Ta2MoCN2 [P-6m2]; r2SCAN; volume per atom: 10.8 Å3/atom
Sn4CuAu3 [P-3m1], -2% biaxial strain parallel to (0001); PET-OMat-S (machine-learned potential); volume per atom: 22.3 Å3/atom
SmLaCrGa6 [F-43m]; PET-OMat-S (machine-learned potential); volume per atom: 19.8 Å3/atom
Ge2BiGaS5 [P3m1]; rev-vdW-DF2 (remark: doubtful: it relaxed to a cell whose proportions differ from the given one's by over 8%); DOS within ~0.2 eV of EF: 0.286 states/eV per atom
ZnSiO3 [Imm2]; HSE06; calculated E_gap: 4.52 eV
ScAlO3 [C2/m]; PBEsol; volume per atom: 11.2 Å3/atom [lab value: ScAlO3 (Pnma): volume 9.30 Å³/atom (293 K, diffraction)]
Bi2InSbTe6, sheet, biaxially strained in plane by +1%; PBE; avg. NN distance rNN: 3.030 Å; vertical height h between the lowest and highest atoms: 7.377 Å; shortest Bi nearest-neighbour distance: 3.035 Å; longest center-to-vertex distance in the Bi coordination polyhedron: 3.303 Å
ordered W0.75Mo0.25O3 [P4mm], (001) biaxial strain, ε∥ = +2%, ε⊥ = 0; PET-OMat-S (machine-learned potential); energy relative to the unstrained structure: 18.32 meV per atom; average in-plane stress (σxx + σyy)/2 (tensile > 0): 9.899 GPa
Y2HfGeO7 [Cm], under an applied pressure of 10 GPa; r2SCAN; volume per atom: 11.6 Å3/atom
Sr4Fe6MoO16 [Fmm2]; r2SCAN; net spin moment: 0.00 μB/atom
SnSb2Te4, sheet, uniaxial strain εyy = +1.5%, y in-plane and ⊥ shortest lattice vector; PBE0@PBE; ionization potential: 5.22 eV
L12 NiPd3; PET-OMat-S (machine-learned potential); isotropic shear modulus μ (Hill approximation): 54.14 GPa; Hill Young's modulus EH: 145.8 GPa; elastic stiffness coefficient c11: 197.2 GPa; elastic stiffness coefficient c12: 139.1 GPa; elastic stiffness coefficient c44: 82.07 GPa; Poisson's ratio from the Hill-averaged bulk and shear moduli: 0.347
PdCo3 [P-6m2]; PET-OMat-S (machine-learned potential); formation enthalpy: 0.06 eV per atom
ZrSSe, sheet; rSCAN (remark: doubtful); ionization potential: 6.08 eV
MnP-type PdSi; PBE; DOS within ~0.2 eV of EF: 0.287 states/eV per atom
Cu2MnSnTe4 [I-42m]; PBE; volume per atom: 30.1 Å3/atom
Ti2RuNiSi2 [R-3m]; PET-OMat-S (machine-learned potential); volume per atom: 15.5 Å3/atom
beta-CuPd, +2% biaxial strain parallel to (001); MEAM (force field); energy relative to the unstrained structure: 1.566 meV per atom; average in-plane stress (σxx + σyy)/2 (tensile > 0): 1.119 GPa
EuCd2PSb [P3m1]; PBEsol; maximum local spin moment: 6.582 Bohr magnetons
Ru11Rh [Amm2], -1.2% biaxial strain parallel to (010); r2SCAN; longest center-to-vertex distance in the Rh coordination polyhedron: 2.724 Å; strain along the (010) plane normal: 0.803 %
LaCoAl4 [Pmma], -2.4% [001] uniaxial strain; PBEsol; DOS within ~0.4 eV of EF: 0.299 states/eV per atom; energy relative to the unstrained structure: 4.928 meV per atom; uniaxial tensile stress (negative in compression): -3.754 GPa
2H-Si0.5Ge0.5; r2SCAN; total-energy difference E − E_P3m1: 8.95 meV per atom
AlB7N8 [Cm], at 2 GPa; HSE06@PBE; calculated direct gap Eg,dir: 3.619 eV
GeSc4Te7 [P-3m1]; PBEsol; calculated direct gap Eg,dir: 1.014 eV